Calculated properties

* Co3Ir2Si5 (C2/m): DFT-LDA D(E) averaged from about 0.2 eV below to about 0.2 eV above E<sub>F</sub> 0.511 states/eV per atom
* Ru<sub>2</sub>Ni<sub>3</sub>Al<sub>3</sub>Si<sub>2</sub> (Amm2, orthorhombic): r²SCAN+rVV10+SOC D(E) averaged from about 0.2 eV below to about 0.2 eV above E<sub>F</sub> 0.282 states/eV per atom
* strontium trisulfide (SrS<sub>3</sub>) (Aea2, orthorhombic), -2.4% biaxial strain in the (001) plane: hybrid DFT (HSE06) average volume per atom 25.0 Å3/atom
* SrZnO2 (R-3m), -1% biaxial strain in the (10-10) plane: hybrid DFT (HSE06) unit-cell edge length a 3.846 Å, lattice parameter c 17.84 Å, density 4.075 g/cc, nearest-neighbor distance averaged over all atoms 1.941 Å, shortest O nearest-neighbour distance 1.748 Å, longest center-to-vertex distance in the O coordination polyhedron 1.748 Å
* K<sub>2</sub>ZnCoH<sub>6</sub> (P-3m1, trigonal): DFT (r2SCAN) heat of formation -0.22 eV/atom
* Mn<sub>4</sub>ZnGaN<sub>2</sub> (P-6m2, hexagonal): OFR2 D(E) averaged from about 0.2 eV below to about 0.2 eV above E<sub>F</sub> 0.716 states/eV per atom, spin polarization near E<sub>F</sub> -10.31 %, maximum local spin moment 2.763 μ_B
* face-centered cubic gold, -1.5% biaxial strain in the (111) plane: PET-OMAD-S (machine-learned potential) average volume per atom 16.8 Å3/atom; vs experiment: unstrained Au (Fm-3m): volume 16.96 Å³/atom (diffraction)
* LiFePb<sub>2</sub>O<sub>6</sub> (I4/m, tetragonal): DFT (r2SCAN) D(E) averaged from about 0.2 eV below to about 0.2 eV above E<sub>F</sub> 0.297 states/eV per atom, spin polarization near E<sub>F</sub> -4.01 %, maximum local spin moment 2.155 μ_B